Within PET-MAD-S 1.6 (machine-learned potential), NbWO₅ (Pm, monoclinic) (under 12 GPa pressure) is found to have a volume of 12.2 Å³/atom. GeSi₂ (I4̄m2, tetragonal) was studied in PBEsol, where its volume equals 21.0 Å³/atom. In the lab, Rb2S (Fm-3m) shows a volume of 37.31 Å³/atom (diffraction). Within PBE, cubic Rb₂S is found to have a volume of 40.1 Å³/atom. In₂Ga₂AlP₅ (Cm, monoclinic) (-2% biaxial strain parallel to (010)) was studied in PBEsol, where its volume equals 21.5 Å³/atom.